Formula, Symmetry, Case, expt., Theory, Result
Mg6O5S, "P2/m, monoclinic", -, -, PBEsol, a-axis length 5.418 Å; b lattice parameter 3.104 Å; length of lattice vector c 7.618 Å; mass per unit volume 3.343 g cm⁻³; nearest-neighbor distance averaged over all atoms 2.127 Å; β (conventional cell) 90.14 degrees
AuAg2In, Fm-3m, at 6 GPa, -, PBE, a-axis length 6.600 Å; mass per unit volume 12.19 g cm⁻³; nearest-neighbor distance averaged over all atoms 2.858 Å; shortest Ag–neighbor distance in the first coordination shell 2.858 Å; maximum first-shell bond length around silver 2.858 Å; volumetric change -5.566 %
Cs2SnSe3, "C2/m, monoclinic", -, "a = 14.634, b = 7.472 Å (crystal structure determination, on the paper's own axes)", r2SCAN, a-axis length 14.89 Å; b lattice parameter 7.584 Å; length of lattice vector c 10.68 Å; mass per unit volume 4.169 g cm⁻³; nearest-neighbor distance averaged over all atoms 2.885 Å; β (conventional cell) 124.8 degrees
rock-salt BaS, -, -, "a = 6.387 Å (rock-salt), density 4.25 g/cm³ (given as specific gravity)", r2SCAN, a-axis length 6.443 Å; mass per unit volume 4.207 g cm⁻³; nearest-neighbor distance averaged over all atoms 3.221 Å
Na3Li2FeF8, "R-3m, rhombohedral", -, -, PBE+U, a-axis length 6.211 Å; length of lattice vector c 16.22 Å
TiNb3CN3, "P4/mmm, tetragonal", -, -, r2SCAN, a-axis length 4.392 Å; length of lattice vector c 4.394 Å; mass per unit volume 7.457 g cm⁻³; nearest-neighbor distance averaged over all atoms 2.196 Å; shortest Nb–neighbor distance in the first coordination shell 2.196 Å; maximum first-shell bond length around niobium 2.197 Å
Ta5Nb3C8, R3m, +1.5% uniaxial strain along [0001], -, PBE, a-axis length 3.156 Å; length of lattice vector c 63.01 Å; mass per unit volume 11.73 g cm⁻³; nearest-neighbor distance averaged over all atoms 2.240 Å; shortest Ta–neighbor distance in the first coordination shell 2.231 Å; maximum first-shell bond length around tantalum 2.250 Å
Ge2Sb2Se2Te3, "Cm, monoclinic", +1.2% biaxial strain in the (001) plane, -, PBEsol, a-axis length 13.23 Å; b lattice parameter 5.908 Å; length of lattice vector c 9.335 Å; mass per unit volume 6.028 g cm⁻³; nearest-neighbor distance averaged over all atoms 2.751 Å; shortest Sb–neighbor distance in the first coordination shell 2.839 Å
VPtNi, Imm2, -, -, PBEsol, a-axis length 2.652 Å; b lattice parameter 3.616 Å; length of lattice vector c 7.914 Å; mass per unit volume 13.33 g cm⁻³; nearest-neighbor distance averaged over all atoms 2.575 Å; shortest V–neighbor distance in the first coordination shell 2.564 Å
Sc8AlInN10, "R-3m, rhombohedral", at 3 GPa, -, PBE, a-axis length 3.176 Å; length of lattice vector c 77.13 Å; mass per unit volume 4.743 g cm⁻³; nearest-neighbor distance averaged over all atoms 2.229 Å; shortest Sc–neighbor distance in the first coordination shell 2.220 Å; maximum first-shell bond length around scandium 2.251 Å
Fe2SO4, "P21/c, monoclinic", -, -, PBE+U, a-axis length 6.842 Å; b lattice parameter 6.634 Å; length of lattice vector c 10.97 Å; β (conventional cell) 128.3 degrees
HfSn3O8, "Cmmm, orthorhombic", -1.5% biaxial strain in the (001) plane, -, PBE, a-axis length 6.734 Å; b lattice parameter 6.754 Å; length of lattice vector c 6.553 Å; mass per unit volume 7.385 g cm⁻³; nearest-neighbor distance averaged over all atoms 2.064 Å; shortest Sn–neighbor distance in the first coordination shell 2.062 Å